## potassium silver iron hydride (K2AgFeH6) (P4/mmm, no. 123)
DFT (PBEsol) results
remark: without LO-TO splitting
highest optical phonon frequency at Γ: 1560 cm-1

## CSi (P63mc, no. 186), +1.6% biaxial strain in the (0001) plane
GFN1-xTB (tight binding) results
hole conductivity effective mass (directional harmonic mean): 0.765 m0
strain-induced change in total energy: 8.634 meV atom⁻¹
avg. in-plane stress (+ = tension): 7.453 GPa
experiment: unstrained CSi (6H, P63mc): hole mass = 1 m_e

## lithium vanadium selenide (Li2VSe2) (Fmm2, no. 42), +2% biaxial strain in the (001) plane
DFT (PBEsol) results
magnetization M: 0.6 Bohr magnetons per atom

## O2Si (Ima2, no. 46)
rSCAN results
mean atomic volume: 18 Å³/atom
experiment: O2Si (P3221): volume = 12.57 Å³/atom (diffraction)

## Ga2AlB3N6 (Amm2), at 3 GPa
PBE+D3(BJ) results
largest Al–ligand distance in the first coordination shell: 1.715 Å
volumetric change: -7.419 %

## sodium indium sulfide (Na2In2S3) (C2/m, no. 12), +1.6% biaxial strain in the (010) plane
PET-MAD-S 1.6 (machine-learned potential) results
mean atomic volume: 25 Å³/atom

## Ti2Nb3CN4 (Immm), +1.2% biaxial strain in the (010) plane
PET-OMAD-S (machine-learned potential) results
mean atomic volume: 10 Å³/atom

## ordered BaZr0.5Ti0.5O3 (P4/mmm, no. 123)
DFT (PBE) results
remark: doubtful: it includes the strain energy of another functional's geometry
ΔHf: -3.2 eV atom⁻¹

## tetragonal BaO3Ti, at 2.5 GPa
HSE06 hybrid DFT results
calculated direct band gap: 3.717 eV
experiment: BaO3Ti (P4mm) at ambient pressure: smallest direct gap = 3.05 eV (298 K, optical absorption)

## hcp Ta (P63/mmc, no. 194)
r2SCAN meta-GGA results
mean atomic volume: 19 Å³/atom
experiment: Ta (P-421m): volume = 18.41 Å³/atom (diffraction)

## anti-ThCr2Si2-type BiLa2O2
SCAN results
calculated VBM–CBM gap: 0.0 eV

## Al3NPAs (P3m1)
revPBE results
ΔHf: -0.5 eV atom⁻¹

## intermetallic TiMoCo4 (F-43m, no. 216)
PET-OMat-S (machine-learned potential) results
lowest zone-center optical phonon frequency (negative if imaginary): -75.22 cm-1

## ordered Mg0.75Zn0.25O (Cmmm, no. 65)
SevenNet-0 (machine-learned potential) results
mean atomic volume: 10 Å³/atom

## lutetium tantalum oxide (LuTaO4) (P21/c, no. 14)
DFT (PBE) results
mean atomic volume: 13 Å³/atom
experiment: LuTaO4 (P2/c): volume = 11.92 Å³/atom (diffraction)

## Li2O6SbTa (R3, no. 146), +2.4% biaxial strain in the (11-20) plane
RPBE results
remark: doubtful
hole conductivity effective mass (directional harmonic mean): 2.529 m0

## LaPb2TaO6 (Pmm2)
DFT (PBEsol) results
remark: without LO-TO splitting
highest optical phonon frequency at Γ: 825 cm-1

## AuInSSe (R3m, no. 160)
PET-OMat-S (machine-learned potential) results
mean atomic volume: 21 Å³/atom

## yttrium aluminum oxide (YAlO3) (R-3c, no. 167)
DFT (PBEsol) results
hole conductivity effective mass (directional harmonic mean): 0.924 m0

## intermetallic Sc2Ni2Sn (P4/mbm, no. 127), +1.5% uniaxial strain along [001], other dimensions held
PET-OMAD-S (machine-learned potential) results
strain-induced change in total energy: 1.492 meV atom⁻¹
longitudinal stress in uniaxial tension (+) or compression (−): 1.903 GPa

## NaYPd10 (P6/mmm), +0.8% uniaxial strain along [0001]
DFT (PBEsol) results
average lateral strain: -0.243 %

## rutile O2Sn, +2% biaxial strain in the (110) plane
DFT (PBEsol) results
mean atomic volume: 13 Å³/atom
experiment: unstrained O2Sn (P42/mnm): volume = 11.91 Å³/atom (diffraction)

## Si7Ge3Sn4 (R3m), at 3 GPa
r2SCAN meta-GGA results
mean atomic volume: 24 Å³/atom

## spinel CdAl2O4 (Fd-3m)
CHGNet 0.3.0 (machine-learned potential) results
polycrystalline longitudinal sound velocity: 6.941 km/s
polycrystalline transverse sound velocity: 3.279 km/s
Debye temperature from elastic constants: 496.2 K